DFT results

Formula	Symmetry	Case	Theory	Remark	Result	observed
ordered Ta0.5Nb0.5As0.5P0.5	No. 44	-	r²SCAN	doubtful: the average over energy may be far from the value at the Fermi level itself, and can even change the other way	density of states within about 0.2 eV of the Fermi level 0.147 states/eV per atom	-
ordered PdSe0.75S1.25	No. 146	(0001) plane strained biaxially by -0.8%	r²SCAN	-	strain normal to the (0001) plane 0.839 %	-
Al9WTi2	No. 123	uniaxial ε_[001] = -2.4%, ε_⊥ = 0	PBEsol	-	density of states within about 0.4 eV of the Fermi level 0.594 states/eV per atom	-
ordered In0.25Ga0.5Al0.25Sb	No. 8	-	PET-OMAD-S (machine-learned potential)	-	volume 30.1 Å³/atom	-
ordered Ba0.5Ca0.5TiO3	No. 225	+1.5% biaxial strain in (111), no Poisson relaxation	r²SCAN+SOC	-	energy relative to the unstrained cell 7.477 meV/atom; mean in-plane stress, positive in tension 6.367 GPa	-
ZrMoS4	No. 187	cell parameters taken from MoReS4	PBE	doubtful	density of states within about 0.2 eV of the Fermi level 0.198 states/eV per atom	-
Cr	Fm-3m	-	ADP (force field)	-	volume 13.4 Å³/atom	volume 12.46 Å³/atom (diffraction)
CrOI	-	nanosheet	PBEsol	not the ground state	electron affinity 4.38 eV	-
niobium dioxide	No. 141	-	PBEsol	-	volume 11.6 Å³/atom	NbO2 (I41/a): volume 11.59 Å³/atom (diffraction)
bcc bismuth	-	-	PET-MAD-S 1.6 (machine-learned potential)	-	volume 31.0 Å³/atom	Bi (R-3m): volume 35.38 Å³/atom (diffraction)
LiInO	No. 123	5 GPa	PBEsol	-	change in volume -5.828 %	-
ordered InCl0.5I0.5	No. 38	+1.5% uniaxial strain parallel to [010]	r²SCAN+rVV10	-	calculated band gap 1.08 eV	-
RuMgP2	No. 160	-	rSCAN	doubtful: the average over energy may be far from the value at the Fermi level itself, and can even change the other way	density of states within about 0.2 eV of the Fermi level 0.794 states/eV per atom	-
FePd	R-3m	-	SevenNet-0 (machine-learned potential)	-	bulk modulus 109 GPa	-
Cr2Te2O9	Fdd2	-	PBE+U	-	volume 13.7 Å³/atom	-
Ti2GaCuO6	No. 146	-	SevenNet-0 (machine-learned potential)	-	bulk modulus 163 GPa	-